DFT results

1. EuMnO3 (space group Pnma): r2SCAN+D3 enthalpy of formation -2.81 eV atom⁻¹
2. Sc5Ge3 (space group P6_3/mcm): LAK enthalpy of formation -0.80 eV atom⁻¹
3. NbCsB2O6 (space group Pmn2_1): r²SCAN enthalpy of formation -2.71 eV atom⁻¹
4. Gd3Ga5O12 (space group Ia-3d): r2SCANh enthalpy of formation -2.79 eV atom⁻¹
5. C15 Pt2La: GGA-PBEsol enthalpy of formation -1.07 eV atom⁻¹
6. zinc-blende boron arsenide: LAK enthalpy of formation -0.09 eV atom⁻¹
7. α-lithium iridate (space group C2/m): rVV10 enthalpy of formation -1.56 eV atom⁻¹
8. In2Li2SiSe6 (space group Cc): vdW-DF-cx enthalpy of formation -0.73 eV atom⁻¹
9. Zn3In2S6 (space group P3m1): GGA-PBE enthalpy of formation -0.64 eV atom⁻¹
10. magnesium tetraboride (space group Pnma): GGA-PBE enthalpy of formation -0.14 eV atom⁻¹ [measured: formation enthalpy -73.67 kJ/mol (calorimetry)]
11. monoclinic magnesium tungstate: PBE0 enthalpy of formation -2.46 eV atom⁻¹ [measured: formation enthalpy -1515.9 kJ/mol (monoclinic, 298.15 K)]
12. diplatinum silicide (space group I4/mmm): r2SCAN+D3 enthalpy of formation -0.78 eV atom⁻¹ [measured: formation enthalpy -190 kJ/mol (298.15 K, calorimetry)]
13. Au2Tm (space group I4/mmm): PBE0 enthalpy of formation -0.92 eV atom⁻¹
14. ZrCuCsS3 (space group Cmcm): r²SCAN enthalpy of formation -1.50 eV atom⁻¹
15. orthorhombic dimolybdenum carbide: vdW-DF-cx enthalpy of formation -0.20 eV atom⁻¹ [measured: formation enthalpy -52.3 kJ/mol, or -0.181 eV/atom (orthorhombic, 298 K)]
16. AgPdI3O9 (space group P-1): rVV10 enthalpy of formation -0.40 eV atom⁻¹
17. CdCs2Ge3Se8 (space group P2_12_12_1): MS2 enthalpy of formation -0.69 eV atom⁻¹
18. tetragonal thallium monoselenide: HSE enthalpy of formation -0.34 eV atom⁻¹ [measured: formation enthalpy -61 kJ/mol (α, 298.15 K, electrochemical cell)]
19. SbO2 (space group Pna21): HSE enthalpy of formation -1.33 eV atom⁻¹ [measured: formation enthalpy -907.5 kJ/mol for Sb2O4, or -1.568 eV/atom (cervantite, 298.15 K)]
20. PrNi5 (space group P6/mmm): DFT-LDA enthalpy of formation -0.25 eV atom⁻¹ [measured: formation enthalpy -161 kJ/mol, or -0.278 eV/atom (298 K, aluminium solution calorimetry)]
21. B20 FeGe (space group P213): r2SCAN+D4 enthalpy of formation 0.09 eV atom⁻¹
22. Li2Mo2O11Se2 (space group Pmn2_1): r²SCAN enthalpy of formation -1.73 eV atom⁻¹
23. α-strontium aluminate: BEEF-vdW enthalpy of formation -3.12 eV atom⁻¹ [measured: formation enthalpy -2338.9 kJ/mol (α, 298 K)]
24. cubic cadmium fluoride: DFT-LDA enthalpy of formation -2.36 eV atom⁻¹ [measured: formation enthalpy -700.4 kJ/mol (C1 (fluorite), 298.15 K)]
25. C14 Laves phase Fe2Ta: HSE06, corrected for spin-orbit coupling enthalpy of formation -0.01 eV atom⁻¹ [measured: formation enthalpy -13.8 kcal/mol (298 K)]
26. alpha-germanium telluride (space group R3m): PBE0 enthalpy of formation -0.05 eV atom⁻¹ [measured: formation enthalpy -7.8 kcal/mol (298 K)]
27. helvite (Mn4Be3Si3O12S): optB88-vdW enthalpy of formation -2.45 eV atom⁻¹
28. barium manganese fluoride (space group Cmc2_1): rVV10 enthalpy of formation -3.25 eV atom⁻¹
29. A15 triniobium aluminide (space group Pm-3n): PBE+D3 enthalpy of formation -0.18 eV atom⁻¹ [measured: formation enthalpy -77 kJ/mol (powder, 298 K, Knudsen effusion vapour pressure)]
30. FeGeO6H6 (space group P1): r2SCAN+D4 enthalpy of formation -1.29 eV atom⁻¹
31. VCu2RbS4 (space group Ama2): rev-vdW-DF2 enthalpy of formation -0.88 eV atom⁻¹
32. AlPd2 (space group Pnma): RPBE enthalpy of formation -0.80 eV atom⁻¹